Q: What does SevenNet-l3i5 (machine-learned potential) give for a neutral B-on-P antisite (site 2 of 2) in B3N2P [Cm] (36-atom cell, from the pure elements)?
A: The formation enthalpy is -0.48 eV.

Q: What does PBEsol give for chalcopyrite CuInS$_2$ [I-42d, No. 122]?
A: The atomic volume is 20.8 Å³ per atom.
Measurements on it find a volume of 21.22 Å³/atom (diffraction).

Q: What does HSE06 give for the (110) surface of Sb4Se3Te3 [P-1] (7.0 Å film)?
A: The calculated bandgap energy is 1.21 eV.
In the lab, bulk Sb2Se1.5Te1.5 (alloy) shows an optical gap of 0.09 eV (optical properties).

Q: What does PBE give for the (110) surface of rock-salt InN [Fm-3m] (10.0 Å film)?
A: The workfunction is 4.45 eV.